DFT results

[GGA-PBEsol] FeB-type titanium monosilicide(010) surface, 7.3 Å slab (remark: doubtful: it includes the strain energy of another functional's geometry): γ_surf = 2.16 J/m²
[r²SCAN] Mg2SSe (space group P-4m2), substitutional iodine impurity at the selenium site (I(Se)), substituted fraction x = 1/8 (remark: doubtful): substitutional energy = 2.54 eV
[MS2] GeSi4C(010) surface (space group Imm2), 7.3 Å slab: electronic density of states near the Fermi level (within about 0.2 eV) = 0.160 states/eV per atom
[GGA-PBEsol] hafnium titanate (space group Pmc21): computed largest energy gap near the Fermi level = 2.767 eV, computed HOMO-LUMO energy gap ΔEHL = 2.767 eV [experimental value: HfTiO4 (orthorhombic, Pbcn): optical gap 3.42 eV (film, annealed, indirect allowed transition, XPS Hf:Ti 0.38:0.62, optical absorption)]
[LDA] GeBiSbTe4 (space group R3m), sheet, 1 layer: formation energy per atom = -0.08 eV/atom
[GGA-PBE] WMoAl10 (space group P312), neutral missing aluminum atom (v(Al)) (site 3 of 5), pure-element reservoirs, 36-atom supercell: formation energy = 1.89 eV
[GFN1-xTB (tight binding)] alpha-tin, neutral lattice vacancy (v(Sn)), pure-element reservoirs, 32-atom supercell: formation energy = 1.35 eV [experimental value: Sn (I41/amd): vacancy formation energy 0.5 eV (polycrystal, cast sample, positron annihilation)]
[GGA-PBEsol] SiGe (space group Imm2), substitutional arsenic impurity at the germanium site (As(Ge)), doped at 1 in 16, biaxially strained by -1% in the (001) plane (tetragonal {100}): lattice constant a = 3.877 Å, lattice parameter b = 6.706 Å, c lattice constant = 6.885 Å, doped-site bond distance d_avg, averaged over the 4 nearest neighbours = 2.451 Å, volumetric strain based on volume per atom = 0.244 %
[r²SCAN] CrReO4 (space group P-43m) (remark: doubtful: differences from other cells or methods may come from unequal k-meshes, smearings or other settings): largest local magnetic moment (spin contribution) = 3.236 Bohr magnetons [experimental value: CrReO4 (C2/m): ordered moment 1.91 μB (for Cr, 2 K, neutron powder diffraction)]
[r2SCAN+D3(BJ)] CdCl2 (space group R-3m), sheet, 1 layer: EA = 3.79 eV
[GGA-PBEsol] LaAgF4 (space group R-3m): cell volume per atom = 16.0 Å³ per atom
[PBE0@PBE] Ga2AlAs3(010) surface (space group Imm2), 12.2 Å slab: computed minimum vertical band gap = 2.559 eV